Computed values

Formula	Space group	System	Functional	Remark	Result	observed
C4H10N2O4	#19	-	r2SCAN+D3(BJ)	-	longest distance from C to its first shell of neighbours 1.328 Å	-
B-tantala	#15	biaxial ε∥ = -1%, (100) plane	evGW@r2SCAN	-	theoretical smallest direct gap 5.521 eV	unstrained Ta2O5 (Amm2): band gap = 4.0 eV (powder, diffuse reflectance)
cubic PuAl3	-	-	r2SCAN	-	volume 19.0 Å³/atom	-
Sn2Pb3Si3	#38	biaxial ε∥ = +0.75%, (001) plane	r2SCAN	-	volume 31.5 Å³/atom	-
TaCo4Si5	#123	-	r2SCAN	-	bulk modulus 230 GPa	-
titanium(III) oxychloride	#59	[010] axis strained by -2.25%, remaining dimensions unchanged	r2SCAN+D3(BJ)	-	mean distance to the nearest neighbour 2.102 Å; shortest distance from Ti to its first shell of neighbours 1.954 Å; longest distance from Ti to its first shell of neighbours 2.093 Å	-
CrSn2O6	#136	-	r2SCAN	-	density 6.321 g/cm³; mean distance to the nearest neighbour 1.951 Å; lattice constant a 4.644 Å; lattice constant c 9.391 Å; mean distance from the Cr site to its 6 nearest neighbours 1.929 Å	-
Pd4NiCuGa2	#123	-	LDA (VWN)	-	density of states within about 0.2 eV of the Fermi level 0.445 states/eV per atom	-
Ta3W2Ru3	Imm2	-	PET-OMat-S (machine-learned potential)	-	shear modulus (Hill average) 65.77 GPa; Young's modulus (Hill average) 181.2 GPa; Poisson's ratio (Hill average) 0.377; longitudinal speed of sound in a polycrystal 4.616 km/s; transverse speed of sound in a polycrystal 2.049 km/s; elastic Debye temperature 272.7 K	-
CoNi4Ru2Al4	P3m1	-	AM05	doubtful: it includes the strain energy of another functional's geometry	formation energy -0.28 eV/atom	-
Sc2CuInO5	#156	external pressure of 6 GPa	MACE-MPA-0 (machine-learned potential)	-	volume 11.9 Å³/atom	-
MnPt3Ni12	P4/mmm	-	r2SCAN	-	volume 11.7 Å³/atom	-